First-principles data

With r2SCAN+rVV10, we obtain for MoNS (P63/mmc) a volume of 13.5 A^3/atom. Calculations on Ag3InO6 (C2/m) with r2SCAN yield a volume of 13.0 A^3/atom. Calculations on CuBTe2 (I-42d) with r2SCAN+rVV10 yield a volume of 21.4 A^3/atom. With r2SCAN+rVV10, we obtain for gamma-FeO(OH) (Cmc21) a volume of 9.1 A^3/atom. In experiments on FeO(OH) (Cmc21), the volume is 9.32 Å³/atom (diffraction). With r2SCAN+D4, we obtain for Pt4AsTe2 (R3m) a volume of 21.0 A^3/atom. With r2SCAN+rVV10, we obtain for ZnSnO2 (Cmc21) a volume of 15.4 A^3/atom. Calculations on CsGd2AgS4 (Cmcm) with r2SCAN+rVV10 yield a volume of 25.7 A^3/atom. With r2SCAN, we obtain for MoO3 (Ama2) a volume of 15.8 A^3/atom. In experiments on MoO3 (Pnma), the volume is 12.69 Å³/atom (diffraction).